Compound  Symmetry  System  expt.  Method  Remark  Result
gray Se  -  -2% biaxial strain in the (0001) plane  unstrained Se (P3121): volume = 26.10 Å³/atom (diffraction)  r2SCAN+D3(BJ)  -  volume 26.2 Å³ per atom
KZn2BO3Cl2  R32, no. 155  -  -  SevenNet-l3i5 (machine-learned potential)  -  lowest optical phonon at the zone centre (negative if imaginary) 39.71 cm⁻¹
W  Pm-3n, no. 223  -  -  MACE-MPA-0 (machine-learned potential)  -  lowest optical phonon at the zone centre (negative if imaginary) 71.06 cm⁻¹
AlNi4Sb  F-43m  -  -  PBEsol  -  formation energy -0.13 eV per atom
VPtSSe3  Pm, no. 6  -  -  HSE12s  -  largest spin moment on one atom 1.280 μB
GaAl3PAs3  Cm, no. 8  on the lattice of GaAl3PSb3  -  HSE12s  -  calculated band gap 1.20 eV
BaSrSi8O18  P312  -  -  PBEsol  -  longitudinal speed of sound in a polycrystal 8.100 km/s; transverse speed of sound in a polycrystal 4.510 km/s; elastic Debye temperature 650.9 K
PtPd2Ga  P4/mmm  -  -  HSE06  -  calculated band gap 0.00 eV
Au  -  -3% biaxial strain in the (111) plane  unstrained Au (Fm-3m): volume = 16.88 Å³/atom (293 K, diffraction)  r²SCAN  -  volume 17.2 Å³ per atom
TaBTe  R-3m, no. 166  -  -  HSE06+D3(BJ)  without LO-TO splitting  highest zone-center phonon frequency 649 cm⁻¹
TiPdSi2  Pmn21  -  -  r²SCAN  -  resistivity at 300 K 109.9 μΩ cm
NaLuPo2  R-3m, no. 166  +2.4% uniaxial strain along [11-20]  -  DD-PBE0  -  calculated smallest direct gap 1.895 eV